Calculations on SrCaRh2Ge2 (P4mm) with PET-OMAD-S (machine-learned potential) yield a shear modulus (VRH average) of 36.40 GPa, an E_Hill of 89.13 GPa, an elastic constant C11 of 129.1 GPa, an elastic constant C12 of 48.80 GPa, an elastic constant C13 of 36.11 GPa and an elastic constant C33 of 49.39 GPa. Calculations on the Zn_Fe defect (13-fold site) in ε-Fe5Al8 (1 out of 10) with PBEsol yield a near-Fermi-level density of states (DOS, window half-width ≈ 0.4 eV) of 0.554 states/eV per atom, a spin polarization around the Fermi energy of -42.89 %, a total magnetization of the cell of 10.61 μ_B and a highest spin magnetic moment among all atomic sites of 1.809 μ_B. With PBEsol, we obtain for the Hf_Ca defect in fluorite calcium difluoride (1 out of 8) a computed widest gap in the density of states around EF of 6.844 eV and a computed energy of the lowest unoccupied state relative to the highest occupied state of 0.000 eV. When undoped CaF2 (Fm-3m) is measured, the band gap is 11.8 eV. With PBEsol, we obtain for the Li_i (q = 0) defect in ordered Ge0.4Si0.6 (I4_1) (Ge-rich limit, 40-atom supercell) a formation energy of 0.13 eV. Calculations on a (100)-oriented surface of TaWAu (P4/nmm) (6.6 Å thin film) with r²SCAN yield an electron work function of 4.20 eV. Calculations on a (010)-oriented surface of MoPt2-type WPt2 (7.9 Å thin film) with HSE06 yield a near-Fermi-level density of states (DOS, window half-width ≈ 0.2 eV) of 0.640 states/eV per atom. With r2SCAN-L, we obtain for lutetium polonide (LuPo) (Fm-3m) a near-Fermi-level density of states (DOS, window half-width ≈ 0.2 eV) of 0.687 states/eV per atom and a ⟨vF⟩ of 6.771 10⁵ m/s. With TM, we obtain for ZrTiN2 (P-3m1) (remark: doubtful: it includes the strain energy of another functional's geometry) an E_form of -1.81 eV/atom. Calculations on SrNi2Si2 (I4/mmm) with HSE06 yield a near-Fermi-level density of states (DOS, window half-width ≈ 0.2 eV) of 0.450 states/eV per atom. With MS2, we obtain for the V_Zn (q = 0) defect (site 3 of 3) in MgCdZn6S8 (P-42m) (32-atom cell, chemical potentials of the pure elements) (remark: doubtful: it includes the strain energy of another functional's geometry) a formation energy of 4.22 eV. With r²SCAN, we obtain for the Pb_Fe defect (site 2 of 2) in ferrosoferric oxide (Fe3O4) (Amm2) (1 out of 18) a unit-cell edge length a of 9.966 Å, a unit cell dimension b of 2.846 Å, a unit cell dimension c of 9.903 Å, an average nearest-neighbor distance at the 6-coordinate dopant site of 2.403 Å and a relative change in volume per atom of 4.396 %. Calculations on a (010)-oriented surface of Ni5Si (Pmmn) (10.9 Å thin film) with HSE06 (remark: doubtful: the cells may be in different spin or electronic states, so their differences needn't come from the stated change) yield a near-Fermi-level density of states (DOS, window half-width ≈ 0.2 eV) of 0.242 states/eV per atom, a spin polarization around the Fermi energy of -3.15 % and a highest spin magnetic moment among all atomic sites of 0.836 μ_B. Calculations on Ti2Te3 (C2/m) with MS-B86bl (remark: doubtful: it includes the strain energy of another functional's geometry) yield an E_form of -0.71 eV/atom. Calculations on the V_Se (q = 0) defect in CuIn2S2Se2 (C2) (35-atom cell, chemical potentials of the pure elements) with PET-OMat-S (machine-learned potential) yield a formation energy of 0.64 eV. Calculations on Zr2Si2TeS (P4mm) with r²SCAN yield an incompressibility of 73 GPa. With B3LYP, we obtain for the V_In (q = 0) defect (site 2 of 3) in In3GaAl3N7 (R3m) (supercell size: 42 atoms) a computed widest gap in the density of states around EF of 0.882 eV, a computed energy of the lowest unoccupied state relative to the highest occupied state of 0.882 eV, a total magnetization of the cell of 3 μ_B and a highest spin magnetic moment among all atomic sites of 0.661 μ_B.